| crystal | symmetry | system | functional | result | observed |
|---|---|---|---|---|---|
| monoclinic Cs2HgGeO4 | C2 | - | r2SCAN+rVV10 | bulk modulus 51 GPa | - |
| cubic KTaO3 | Pm-3m | - | r2SCAN+rVV10 | calculated least direct gap 3.27 eV | smallest direct gap = 4.35 eV (single crystal, spectroscopic ellipsometry) |
| tetragonal PrFeSi | P4/nmm | - | PBE | formation energy -0.55 eV/atom | - |
| cubic Ba2LuUO6 | Fm-3m | - | PBE | density 7.84 g/cm³; energy above competing phases -57 meV/atom; cohesive energy 6.53 eV/atom | - |
| tetragonal CsLiCdSe2 | I-4m2 | - | HSE06 | calculated least direct gap 2.62 eV | - |
| tetragonal BaAu2Ge2 | I4/mmm | - | r2SCAN | density 9.83 g/cm³; energy above competing phases 9 meV/atom; cohesive energy 3.85 eV/atom; states at Fermi level 0.35 per eV per atom | - |
| triclinic Ag3Au5S4 | P-1 | - | r2SCAN+rVV10 | density 9.31 g/cm³; cohesive energy 3.50 eV/atom | - |
| Tl3NiF5 | Pmm2 | - | r2SCAN+U | volume 17.3 Å³/atom | - |
| Se2Br2 | Aea2 | scheme: MBD, parts: molecules | PBE+MBD | volume in PBE+MBD 31.60 Å³ per atom; lattice energy in PBE+MBD 60.9 kJ/mol | volume = 31.48 Å³/atom (diffraction) |
| tetragonal NaLa2Ir | P4/mmm | NM calculation | r2SCAN | formation energy -0.35 eV/atom | - |
| monoclinic Th(TeO3)2 | P21/c | - | HSE06 | calculated least direct gap 5.06 eV; calculated band gap with spin-orbit coupling 4.97 eV | - |
| tetragonal CdInAlSe4 | I-4 | - | r2SCAN+rVV10 | magnetic moment 0.00 μB/atom | - |
| orthorhombic V3O4 | Imma | - | r2SCAN+U | magnetic moment 0.26 μB/atom | - |
| orthorhombic K2MnS2 | Ibam | - | HSE06 | calculated band gap 3.64 eV | - |
| spinel Mg2GeO4 | - | - | r2SCAN | shear modulus 109.1 GPa; Young's modulus 272 GPa | shear modulus = 110 GPa (spinel, single crystal, 298 K) |
| cubic Li2HgSn | F-43m | - | r2SCAN+rVV10 | magnetic moment 0.00 μB/atom | - |